Simulation summary

Within DFT-PBEsol, V₃TiO₈ [P2/m, #10] is found to have an E_form of -2.62 eV per atom. Within DFT (LDA), TiGeO₄ [Cmmm, #65] (remark: doubtful: it includes the strain energy of another functional's geometry) is found to have an E_form of -2.74 eV per atom. In₃PAs₂ [I4̄m2, #119] was studied in revTPSS (remark: doubtful: it includes the strain energy of another functional's geometry), where its E_form equals -0.16 eV per atom. Within DFT-r2SCAN, Sc₃LuS₄ [Pm3̄m, #221] is found to have an E_form of -2.13 eV per atom. A two-dimensional crystal of LaOBiSe₂ was studied in DFT-r2SCAN (remark: doubtful: it includes the strain energy of another functional's geometry), where its E_form equals -1.91 eV per atom. Pt4Ni2CuAgAl8 [Imm2] was studied in DFT-PBEsol (remark: doubtful: it includes the strain energy of another functional's geometry), where its E_form equals -0.68 eV per atom. ZnCdIn4O8 [F-43m] was studied in SevenNet-l3i5 (machine-learned potential), where its E_form equals -1.48 eV per atom. PbGeO₄ [Pmn2₁, #31] was studied in MACE-MPA-0 (machine-learned potential), where its E_form equals -1.30 eV per atom. Within PBE+D3(BJ), CdSiAs₂ [R3m, #160] is found to have an E_form of 0.11 eV per atom. When CdSiAs2 (I-42d) is measured, the formation enthalpy is -74.5 kJ/mol. Ruddlesden–Popper Cs2CdCl4 [I4/mmm] was studied in DFT (LDA) (remark: doubtful: it includes the strain energy of another functional's geometry), where its E_form equals -1.79 eV per atom. In the lab, Cs2CdCl4 (I4/mmm) shows a formation enthalpy of -1.963 eV/atom (powder, 298.1 K, solution calorimetry). Within PET-MAD-S 1.6 (machine-learned potential), TaNbP2 [Pc] is found to have an E_form of -1.06 eV per atom. Within MACE-MPA-0 (machine-learned potential), CdI2-type PtSe₂ (remark: doubtful: it includes the strain energy of another functional's geometry) is found to have an E_form of -0.35 eV per atom.